First-principles data

At the PBEsol level, α-germanium selenide shows a length of lattice vector a of 10.700 Å, a b of 3.850 Å and a unit cell dimension c of 4.279 Å. Experiment gives GeSe (Pnma) a = 10.828, b = 3.834, c = 4.382 Å (orthorhombic Pnma, 300 K, Pnma setting, powder XRD, on the paper's own axes).
At the r²SCAN+D3 level, orthorhombic cesium lead bromide shows a length of lattice vector a of 8.429 Å, a b of 11.745 Å and a unit cell dimension c of 8.004 Å. As measured, it has a = 5.874 Å (perovskite, on the paper's own axes).